First-principles data

Task: estimate the DFT (PBEsol) result for ZnTe (F-43m) (remark: doubtful).
Answer: static dielectric constant 11.6
Experimentally, it has a static permittivity of 10 (298 K, unclamped).

Task: estimate the DFT (PBE) result for a monoclinic AlGaLi2O4(010) slab (No. 12) (7.2 Å film).
Answer: ionization energy 5.83 eV

Task: estimate the PBE0 result for a tetragonal Ti2CaSrO6(100) slab (No. 121) (10.9 Å film).
Answer: ionization energy 7.60 eV

Task: estimate the RPBE result for the neutral H_i defect in tetragonal Hf2Si (No. 140) (24-atom cell, Si-rich) (remark: doubtful: it includes the strain energy of another functional's geometry).
Answer: formation energy -0.49 eV

Q: What does hybrid DFT (HSE06) give for monoclinic V2CdMnO7 (No. 5) (remark: not the ground state)?
A: The largest spin moment on one atom is 3.894 μB.

Task: estimate the revPBE result for a monoclinic BiNaO2(001) slab (No. 15) (4.8 Å film) (remark: doubtful: it includes the strain energy of another functional's geometry).
Answer: surface energy 0.25 J/m²

Q: What does DFT (LDA) give for a two-dimensional crystal of monoclinic Sn2S3Se (No. 6) (4 layers) (remark: doubtful)?
A: The electron affinity is 5.89 eV.

Q: What does DFT (PBE) give for a tetragonal Ni2YP2(100) slab (No. 139) (3.8 Å film) (remark: doubtful: it includes the strain energy of another functional's geometry)?
A: The surface energy is 1.62 J/m².

Task: estimate the RPBE result for the (100) surface of BaCa2As2 (Cmc21) (9.3 Å film).
Answer: calculated smallest direct gap 0.550 eV

Task: estimate the rSCAN result for orthorhombic Al2O3 (No. 60) (remark: doubtful: it includes the strain energy of another functional's geometry).
Answer: formation energy -3.30 eV per atom
In the lab, Al2O3 (amorphous) shows a formation enthalpy of -1632 kJ/mol (298 K).

Task: estimate the DFT (r2SCAN) result for rhombohedral Cu3TeS3Cl (No. 160).
Answer: lattice constant a 7.344 Å and lattice constant c 10.29 Å
In the lab, it shows a = 7.361, c = 10.401 Å (293 K, diffraction).

Task: estimate the rVV10 result for VMoS4 (P-1).
Answer: density of states within about 0.4 eV of the Fermi level 0.556 states/eV per atom

Task: estimate the DFT (PBEsol) result for tetragonal FeRuCe2Si2 (No. 115).
Answer: magnetic moment 0.09 μB per atom

Q: What does DFT (PBEsol) give for L12 Ni3Mn?
A: The lattice constant a is 3.504 Å, the density is 8.920 g/cm³, the mean distance to the nearest neighbour is 2.477 Å and the shortest distance between two atoms is 2.477 Å.
Measurements on it find a = 3.59 Å (295 K).

Q: What does DFT (r2SCAN) give for the neutral Ga_Al defect (site 3 of 3) in monoclinic GaAl3O6 (No. 8) (30-atom cell, from the pure elements) (remark: doubtful: it includes the strain energy of another functional's geometry)?
A: The formation energy is 2.97 eV.

Task: estimate the PBE+D3(BJ) result for the Al_In defect in trigonal Ga3InSe2S2 (No. 156) (1 in 4).
Answer: lattice constant a 3.730 Å, lattice constant c 15.88 Å, mean distance from the doped site to its 4 nearest neighbours 2.352 Å and change in volume per atom -1.238 %

Task: estimate the DFT (PBEsol) result for the Mn_Ag defect in delafossite AgLuO2 (1 in 7).
Answer: net spin moment of the cell 4 μB and largest spin moment on one atom 3.825 μB

Task: estimate the HSE06@PBE result for trigonal Al2GaPAs2 (No. 156).
Answer: calculated widest gap near the Fermi level 2.005 eV and calculated gap between filled and empty levels 2.005 eV

Task: estimate the DFT (r2SCAN) result for the Pb_Al defect in Heusler AlRu2Nb (1 in 8) (remark: doubtful).
Answer: substitution energy 3.34 eV

Q: What does DFT (LDA) give for an α-MoSi2(110) slab (11.4 Å film)?
A: The calculated band gap is 0.00 eV.

Q: What does DFT (PBEsol) give for a monoclinic GaIn3As2Sb2(010) slab (No. 8) (6.6 Å film)?
A: The surface energy is 0.53 J/m².

Task: estimate the DFT (PBEsol) result for the neutral V_Sr defect in tetragonal SnSrP (No. 129) (24-atom cell, from the pure elements).
Answer: formation energy 4.38 eV

Task: estimate the DFT (r2SCAN) result for a tetragonal InAgSe2(100) slab (No. 129) (7.9 Å film).
Answer: ionization energy 4.84 eV

Task: estimate the DFT (r2SCAN) result for the (10-10) surface of wurtzite InP (P63mc) (7.2 Å film).
Answer: ionization energy 5.38 eV
As measured, InP (phase not stated) has an ionisation energy of 5.69 eV (photothreshold).

Q: What does r2SCAN+D3(BJ) give for tetragonal SnTiSr2O6 (No. 87)?
A: The calculated widest gap near the Fermi level is 3.326 eV and the calculated gap between filled and empty levels is 3.326 eV.

Task: estimate the DFT (r2SCAN) result for the neutral V_Ga defect in orthorhombic Ga2SrSe4 (No. 66) (28-atom cell, from the pure elements).
Answer: formation energy 4.20 eV

Q: What does PET-OMAD-S (machine-learned potential) give for tetragonal Al4ZnPd (No. 97)?
A: The elastic constant C44 is 22.92 GPa, the Poisson's ratio (Hill average) is 0.366, the longitudinal speed of sound in a polycrystal is 5.380 km/s, the transverse speed of sound in a polycrystal is 2.476 km/s and the elastic Debye temperature is 331.0 K.

Task: estimate the PBE+D4 result for monoclinic Cu2AuAsSe3S (No. 8).
Answer: density of states within about 0.4 eV of the Fermi level 0.498 states/eV per atom and energy of mixing from AuCu2AsS4 and AuCu2AsSe4 in the P-42m structure -1.064 meV/atom

Q: What does DFT (PBEsol) give for monoclinic In2Al4P2As3Sb (No. 8)?
A: The formation energy is -0.31 eV per atom.

Task: estimate the DFT (LDA) result for a B2 AlNi(110) slab (No. 221) (12.3 Å film).
Answer: work function 4.84 eV
Experiment gives it a work function of 4.81 eV (CsCl structure (B2), (110) face, photoemission low-energy cutoff).

Q: What does DFT (r2SCAN) give for orthorhombic NiTiSi2 (No. 47)?
A: The density of states within about 0.4 eV of the Fermi level is 0.471 states/eV per atom.

Task: estimate the HSE06@PBE result for the neutral Mg_Sr defect in trigonal Bi2Mg2Sr (No. 164) (30-atom cell).
Answer: calculated gap between filled and empty levels 0.716 eV